First-principles data

crystal & space group & system & theory & volume per atom [Å³/atom] & observed \\
\hline
orthorhombic ordered W0.375Mo0.625 & Fmmm, no. 69 & - & r²SCAN & 15.7 & - \\
CuInTe2 & I-42d & -0.5% biaxial strain in the (110) plane & GGA-PBEsol & 29.4 & unstrained CuInTe2 (I-42d): volume = 29.33 Å³/atom (diffraction) \\
monoclinic RhCu2Al2 & Cm, no. 8 & - & r²SCAN+rVV10+SOC & 12.9 & - \\
cubic MgHf3N4 & Pm-3m, no. 221 & - & PET-OMAD-S (machine-learned potential) & 11.1 & - \\
monoclinic ordered Sn0.125Si0.875 & Cm, no. 8 & - & HSE & 21.7 & - \\
monoclinic ordered Zr0.5Ti1.5C & Pm, no. 6 & - & r²SCAN+SOC & 14.2 & - \\
trigonal ordered Hg0.375Zn0.625S0.625Se0.375 & P3m1, no. 156 & - & GGA-PBEsol & 22.5 & - \\
chalcopyrite CuBSe2 & I-42d & - & GGA-PBEsol & 16.6 & - \\
tetragonal Ti2Pt2NiCuAl2 & P-4m2, no. 115 & -3% uniaxial strain parallel to [001] & SG4 & 13.9 & - \\
MgZnO2 & P4/mmm & at 5 GPa & r²SCAN & 9.3 & - \\
orthorhombic ordered Hf0.5Ti0.5O2 & Pmc21, no. 26 & - & r²SCAN & 18.4 & - \\
tetragonal CdAgPO4 & I-4, no. 82 & - & r²SCAN+D3(BJ) & 15.5 & - \\